First-principles data

Measurements on DyFeO3 (Pnma) find a band gap of 2.1 eV (nanostructure). According to B3LYP, DyFeO$_{3}$ in Pnma (remark: 4f levels left out) has a computed energy gap of 3.54 eV.
In experiments on AgGaS2 (I-42d), the bulk modulus is 60 GPa (give or take 8, by high-pressure x-ray diffraction). At the r²SCANh level, tetragonal AgGaS$_{2}$ shows a compression modulus of 69 GPa.
As measured, MnNiSb (F-43m) has a volume of 17.29 Å³/atom (diffraction). At the revPBE+D3 level, half-Heusler MnNiSb in F-43m (remark: D3 may have made this false) shows a volume of 16.4 Å3/atom.
At the optB86b-vdW level, hcp Mg in P63/mmc (remark: the same as without the splitting, since it has no polar mode) shows a highest zone-center phonon frequency with LO-TO splitting of 246 cm⁻¹.
Experimentally, Co2MnSi (Fm-3m) has a = 5.654 Å (bulk). According to HSE06+D3, Heusler Co$_{2}$MnSi in Fm$\bar{3}$m has a cell parameter a of 5.529 Å.
When Ba3Dy2P4S16 (Pbcn) is measured, a = 19.112, b = 10.265, c = 12.602 Å (293 K, diffraction, on the paper's own axes). At the r²SCAN+D4 level, Ba$_{3}$Dy$_{2}$P$_{4}$S$_{16}$ in Pbcn shows a cell parameter a of 19.138 Å, a lattice parameter b of 10.268 Å and a unit cell dimension c of 12.621 Å.
In experiments on CaTe (Fm-3m), a = 6.345 Å (rocksalt). At the MS2 level, rock-salt CaTe in Fm$\bar{3}$m shows a cell parameter a of 6.378 Å.
As measured, Cd4P2I3 (Pbca) has a volume of 28.83 Å³/atom (diffraction). According to PBEsol, Cd$_{4}$P$_{2}$I$_{3}$ in Pbca has a volume of 28.3 Å3/atom.
In the lab, Ti5Si3 (P63/mcm) shows a shear modulus of 96 GPa (single crystal, Hill average of elastic constants measured by resonance), a Young's modulus of 235 GPa (polycrystal, nanoindentation at 50 mN), a Poisson's ratio of 0.22 (hexagonal D88 (Mn5Si3 type), single crystal, derived from measured single-crystal elastic constants), a C11 of 285 GPa (hexagonal Ti5Si3, 298 K), a C12 of 106 GPa (single crystal, rectangular parallelepiped resonance) and a C13 of 53 GPa. According to SCAN, hexagonal Ti$_{5}$Si$_{3}$ has a shear modulus of a randomly oriented polycrystal of 99.9 GPa, an isotropic Young's modulus of 245 GPa, a ν (polycrystalline) of 0.225, a C$_{11}$ of 299 GPa, a C$_{12}$ of 118 GPa and a C$_{13}$ of 56.7 GPa.
According to vdW-DF-cx, Eu$_{3}$In$_{2}$P$_{4}$ in Pnnm has a spin moment at the Eu site of 6.70 μ_B.
In experiments on Tl6SeI4 (P4/mnc), the band gap is 1.86 eV. At the HISS level, Tl$_{6}$SeI$_{4}$ in P4/mnc (structure relaxed with r2SCAN+rVV10) shows a computed minimum direct band gap of 2.03 eV.
Experimentally, Pb2O3 (P21/c) has a formation enthalpy of -491.7 kJ/mol (298 K). According to PBE, Pb$_{2}$O$_{3}$ in P2$_{1}$/c has a formation energy from the elements of -0.94 eV per atom.
Experimentally, Zr2Ag (I4/mmm) has a volume of 21.08 Å³/atom (diffraction). At the PBE level, Zr$_{2}$Ag in I4/mmm shows a volume of 21.5 Å3/atom.
According to rev-vdW-DF2, InAlP2 in I-42d has a cell parameter a of 5.704 Å and a unit cell dimension c of 11.356 Å.
According to LAK, BaV$_{2}$O$_{6}$·H$_{2}$O in P2$_{1}$2$_{1}$2$_{1}$ has a cell parameter a of 7.438 Å, a lattice parameter b of 9.037 Å and a unit cell dimension c of 9.784 Å.
As measured, CuCrO2 (R-3m) has a bulk modulus of 156 GPa (delafossite, rhombohedral, powder, high-pressure XRD). According to HSEsol, Reuss's bound, as under hydrostatic pressure, mcconnellite (CuCrO$_{2}$) has a compression modulus of 171 GPa.
According to HSE06, inverse spinel CuFe$_{2}$O$_{4}$ in Imma (r2SCAN+D3 geometry) (remark: D3 may have made this false; on the structure from r²SCAN+D3, of the electrons alone, at long wavelengths) has an optical index n of 2.34 and an optical birefringence of 0.160.
Experiment gives KN3 (I4/mcm) a size of the birefringence of 0.14 (at 589 nm, approximate value). According to r²SCAN with independent particles and G0W0's gap, at 589 nm, tetragonal KN$_{3}$ in I4/mcm (at the r²SCAN equilibrium geometry) has an optical index n of 1.64 and an optical birefringence of 0.340.
At the HSEsol level, Ag5SbS4 in Cmc21 shows a formation energy from the elements of -0.17 eV per atom.
In the lab, RbH (Fm-3m) shows a volume of 27.35 Å³/atom (298 K, diffraction). At the BEEF-vdW level, rock-salt RbH shows a volume of 28.8 Å3/atom.
In the lab, UAs2 (P4/nmm) shows a = 3.96 Å (tetragonal anti-Cu2Sb type, powder, energy-dispersive X-ray diffraction). According to BLYP, UAs$_{2}$ in P4/nmm has a cell parameter a of 4.072 Å and a unit cell dimension c of 8.376 Å.
According to G0W0@r²SCAN, red bronze KMo$_{3}$O$_{9}$ (at the r²SCAN equilibrium geometry) has a computed energy gap of 1.35 eV.
According to PBEsol, Cs$_{2}$W$_{3}$O$_{9}$(TeO$_{3}$) in P6$_{3}$ has a static relative permittivity of 24.4.
At the MS2 level, LiBaB9O15 in R-3c shows a computed energy gap of 6.05 eV.